Calculated properties

AgAl in R-3m, -2% uniaxial strain along [1-100]; GGA-PBEsol; average volume per atom 16.2 Å^3/atom
TiZrSn2O6 in Fm-3m; PBE+U; electron band mass 0.25 m₀
GeSi2N4 in Cc, -3% uniaxial strain along [001], other dimensions held; HSE06@PBE; computed band-gap energy 5.00 eV
RbCs2I3 in I4/mmm, +3% uniaxial strain along [001], other dimensions held; GGA-PBEsol; frequency of the lowest Γ-point optical mode (negative values denote imaginary frequencies) 20.01 cm-1
Zr4Al3C6 in P63/mmc; r²SCAN; electronic density of states near the Fermi level (within about 0.4 eV) 0.086 states/eV per atom
AlIn2ScO6 in R3; GGA-PBEsol (remark: doubtful); hole effective mass mh* harmonically averaged over directions 2.536 m₀
MnTe in P6_3/mmc; GGA-PBE; mean Fermi velocity ⟨vF⟩ 3.229 10⁵ m/s; largest local spin magnetic moment μ_spin 3.709 μ_B; vs lab value: ordered moment 4.62 μB (for Mn, at 2 K, by neutron diffraction, on a single crystal)
NbAs2 in C2/m; AM05; computed band-gap energy 0.00 eV; vs lab value: band gap 0 eV (a metal, no gap)